Compound & Symmetry & Theory & Result & observed \\
\hline
C14 ScFe$_{2}$ & P6$_{3}$/mmc & r2SCAN+D4 & unit cell dimension a 4.972 Å; unit-cell edge length c 8.108 Å & a = 4.953, c = 8.093 Å (C14 MgZn2 type, polycrystal, X-ray diffraction) \\
ErBiW$_{2}$O$_{9}$ & Pnma & rev-vdW-DF2 & unit cell dimension a 32.030 Å; unit-cell edge length b 5.654 Å; unit-cell edge length c 3.931 Å & a = 32.112, b = 5.64, c = 3.958 Å (293 K, diffraction, on the paper's own axes) \\
A15 Nb$_{3}$Au & - & B3LYP & unit cell dimension a 5.271 Å & a = 5.203 Å (A15, arc-melted, annealed in vacuum 1 week at 1400 C) \\
GaV4S8 & F-43m & optB86b-vdW & unit cell dimension a 9.607 Å & a = 9.661 Å (300 K, X-ray powder diffraction) \\